DFT results

Formula  Symmetry  Functional  Remark  Result  experiment
tetragonal LaMnO4  I41/a  GGA-PBE  -  max. atomic moment 1.36 μ_B; magnetisation μ_0M 0.00 T; min(E_non-FM) − E_FM -7 meV per magnetic atom  -
tetragonal U2Ru5PdC2  P4/mmm  r2SCAN+rVV10  the magnetic order is undecided  max. atomic moment 2.31 μ_B; magnetisation μ_0M 0.00 T; magnitude of the spin polarisation of the Fermi-level density of states 0.0 %; min(E_non-FM) − E_FM -4 meV per magnetic atom  -
Li2SrRh2  I4/mmm  r²SCAN  -  max. atomic moment 0.54 μ_B; magnetisation μ_0M 0.13 T; magnitude of the spin polarisation of the Fermi-level density of states 63 %; min(E_non-FM) − E_FM 10 meV per magnetic atom  -
trigonal Na2MnN2  P-3m1  r2SCAN+rVV10  -  max. atomic moment 2.70 μ_B; magnetisation μ_0M 0.41 T; magnitude of the spin polarisation of the Fermi-level density of states 22 %; min(E_non-FM) − E_FM 10.2 meV per magnetic atom  -
orthorhombic ZrMnBe  Cmcm  r²SCAN  -  max. atomic moment 3.09 μ_B; magnetisation μ_0M 0.00 T; magnitude of the spin polarisation of the Fermi-level density of states 0.0 %; min(E_non-FM) − E_FM -28 meV per magnetic atom  -
cubic lanthanum diiodide  F-43m  r2SCAN+rVV10  the magnetic order is undecided  max. atomic moment 0.18 μ_B; magnetisation μ_0M 0.04 T; magnitude of the spin polarisation of the Fermi-level density of states 39 %; min(E_non-FM) − E_FM 7 meV per magnetic atom  -
rhombohedral CoZrBr6  R3  r2SCAN+U  the magnetic order is undecided  max. atomic moment 2.67 μ_B; magnetisation μ_0M 0.00 T; min(E_non-FM) − E_FM 0.0 meV per magnetic atom  -
trigonal K2Sr2Ir2O9  P321  r²SCAN  -  max. atomic moment 0.96 μ_B; magnetisation μ_0M 0.00 T; min(E_non-FM) − E_FM -128 meV per magnetic atom  -
monoclinic molybdenum tetrachloride  P2/c  r2SCAN+U+rVV10  the magnetic order is undecided  max. atomic moment 1.38 μ_B; magnetisation μ_0M 0.19 T; min(E_non-FM) − E_FM 1 meV per magnetic atom  -
tetragonal Rb2LiFeCl6  P4/mbm  r2SCAN+U+rVV10  -  max. atomic moment 3.97 μ_B; magnetisation μ_0M 0.00 T; min(E_non-FM) − E_FM -118.9 meV per magnetic atom  -
K2CoS2  Ibam  GGA-PBE  -  max. atomic moment 1.91 μ_B; magnetisation μ_0M 0.00 T; min(E_non-FM) − E_FM -102 meV per magnetic atom  -
rhombohedral LiV2F6  R3  r²SCAN  the magnetic order is undecided  max. atomic moment 1.96 μ_B; magnetisation μ_0M 0.56 T; magnitude of the spin polarisation of the Fermi-level density of states 100 %; min(E_non-FM) − E_FM 4 meV per magnetic atom  -
MnF3  I4/mcm  r2SCAN+U  -  max. atomic moment 3.47 μ_B; magnetisation μ_0M 0.84 T; magnitude of the spin polarisation of the Fermi-level density of states 100 %; min(E_non-FM) − E_FM 123 meV per magnetic atom  MnF3 (monoclinic, C2/c): ordered moment 4 μB (for Mn, neutron diffraction)
V4O4(OH)  Cm  r2SCAN+U  -  max. atomic moment 2.05 μ_B; magnetisation μ_0M 0.03 T; magnitude of the spin polarisation of the Fermi-level density of states 7 %; min(E_non-FM) − E_FM -211 meV per magnetic atom  -
cubic dicobalt silicide  Fm-3m  GGA-PBE  -  max. atomic moment 0.27 μ_B; magnetisation μ_0M 0.17 T; magnitude of the spin polarisation of the Fermi-level density of states 50 %; min(E_non-FM) − E_FM 2 meV per magnetic atom  -
FeH(OH)F2·H2O  C2/m  r2SCAN+rVV10  -  max. atomic moment 3.96 μ_B; magnetisation μ_0M 0.00 T; min(E_non-FM) − E_FM -100 meV per magnetic atom  -
cubic Sr2NiIrO6  Fm-3m  r²SCAN  -  max. atomic moment 1.75 μ_B; magnetisation μ_0M 0.48 T; min(E_non-FM) − E_FM 26 meV per magnetic atom  -
tetragonal dibarium ferrite  I4/mmm  r2SCAN+U  -  max. atomic moment 3.66 μ_B; magnetisation μ_0M 0.00 T; min(E_non-FM) − E_FM -288 meV per magnetic atom  BaFeO2.5 (monoclinic vacancy-ordered perovskite, P21/c): ordered moment 4.2 μB (for Fe, 300 K, neutron powder diffraction)
monoclinic manganese disulfide  P21/m  GGA-PBE  -  max. atomic moment 2.53 μ_B; magnetisation μ_0M 0.00 T; magnitude of the spin polarisation of the Fermi-level density of states 0.0 %; min(E_non-FM) − E_FM -41.7 meV per magnetic atom  MnS2 (pyrite, Pa-3): ordered moment 5 μB (for Mn)
rhombohedral Pb4Cu3OsO12  R3  r²SCAN  -  max. atomic moment 1.11 μ_B; magnetisation μ_0M 0.01 T; magnitude of the spin polarisation of the Fermi-level density of states 5 %  -
monoclinic Ba2FeO4  P21/c  r2SCAN+U  -  max. atomic moment 3.01 μ_B; magnetisation μ_0M 0.00 T; min(E_non-FM) − E_FM -5 meV per magnetic atom  -
monoclinic KCr3S5  C2/m  r²SCAN  the magnetic order is undecided  max. atomic moment 2.81 μ_B; magnetisation μ_0M 0.20 T; min(E_non-FM) − E_FM 0.0 meV per magnetic atom  -
orthorhombic BaNiS2  I212121  r²SCAN  -  max. atomic moment 1.20 μ_B; magnetisation μ_0M 0.00 T; min(E_non-FM) − E_FM -33 meV per magnetic atom  -
tetragonal NbMnCo2As2  I-42d  GGA-PBE  -  max. atomic moment 3.47 μ_B; magnetisation μ_0M 0.52 T; magnitude of the spin polarisation of the Fermi-level density of states 100 %; min(E_non-FM) − E_FM 68 meV per magnetic atom  -